| Formula | Symmetry | System | observed | Theory | Result |
|---|---|---|---|---|---|
| cubic BaSO4 | - | - | - | DD-r²SCANH with spin-orbit coupling | theoretical electronic band gap 8.28 eV |
| Y2ZrO2S2 | P63/mmc, #194 | - | - | r²SCAN | E_f -2.99 eV atom⁻¹ |
| (Cl2O)(Cl2)2·H2O | P21, #4 | - | - | r²SCAN+D4 | average volume per atom 20.4 Å³/atom |
| BaSbO2(OH)3 | P-1, #2 | - | - | PBE | E_f -1.58 eV atom⁻¹ |
| AlOF | P-3 | no spin | - | r²SCAN+rVV10 | volumetric mass density 3.54 g/cm^3; cohesive energy E_c 6.03 eV atom⁻¹ |
| LiBiSe2 | P-3m1, #164 | - | - | r²SCAN | average volume per atom 24.5 Å³/atom |
| BaYFeO4 | Pnma, #62 | - | - | r²SCAN+U | volumetric mass density 5.97 g/cm^3; energy above the lowest-energy combination of other phases -19 meV per atom |
| DyAlO3 | P63cm | - | - | r²SCAN+rVV10 | modulus of elasticity in shear 94 GPa; Young's modulus 243 GPa |
| Sr2As2O3Se2 | C2/c, #15 | - | - | r²SCAN | volumetric mass density 4.24 g/cm^3; cohesive energy E_c 4.22 eV atom⁻¹ |
| RbHgAs | P63/mmc, #194 | - | - | r²SCAN+rVV10 | E_f -0.45 eV atom⁻¹ |
| Ta3VC3 | R3m, #160 | - | - | r²SCAN+rVV10 | average volume per atom 11.6 Å³/atom |
| Tl2PbHfSe4 | C2/c | - | volume = 27.82 Å³/atom (296 K, diffraction) | r²SCAN+rVV10 | average volume per atom 28.0 Å³/atom |